With r²SCAN+D4, we obtain for ZrGe16Si15S48 [P1, no. 1] a volume of 23.7 Å³/atom.
Calculations on La12Ni6Al [Im-3] with r2SCAN yield a volume of 27.8 Å³/atom.
Calculations on ordered ZrSe1.5S1.5 [Pm, no. 6] with r²SCAN+D4 yield a volume of 22.7 Å³/atom.
With r²SCAN+rVV10, we obtain for CaGdMg2 [P4/mmm] a volume of 29.4 Å³/atom.
Calculations on ordered In0.5Al0.5O [R-3m, no. 166] with r2SCAN yield a volume of 11.7 Å³/atom.
With r2SCAN, we obtain for Ga3AlN4 [Pmn21] a volume of 11.1 Å³/atom.
Calculations on Ba16Mn7SnI48 [P-1] with r²SCAN+U+rVV10 yield a volume of 40.2 Å³/atom.
With r²SCAN+rVV10, we obtain for P4O6 [P21/m] a volume of 14.9 Å³/atom. When it is measured, the volume is 16.60 Å³/atom (diffraction).
Calculations on CaAl2O(BO3)2 [R-3c] with r2SCAN yield a volume of 13.1 Å³/atom.
With r2SCAN, we obtain for Na6Pb3P4S16 [R3m, no. 160] a volume of 23.5 Å³/atom. In experiments on it, the volume is 23.25 Å³/atom (293 K, diffraction).
With vdW-DF3-opt2, we obtain for beta-LiAsSe2 a volume of 21.4 Å³/atom. Experimentally, it has a volume of 21.74 Å³/atom (100 K, diffraction).
With r²SCAN+rVV10, we obtain for Ag8WSb7S8 [Cm] a volume of 26.1 Å³/atom.
Calculations on BeHfTe [P4/nmm, no. 129] with r²SCAN+rVV10 yield a volume of 21.4 Å³/atom.
With r²SCAN+U, we obtain for spinel ZnGa2O4 [Fd-3m] a volume of 10.3 Å³/atom.
With PBEsol, we obtain for Hf2Ni21B6 [Fm-3m] a volume of 9.8 Å³/atom.
Calculations on cubic aluminum antimonide with HSE06+D3 yield a volume of 28.2 Å³/atom. Experiment gives it a volume of 28.86 Å³/atom (diffraction).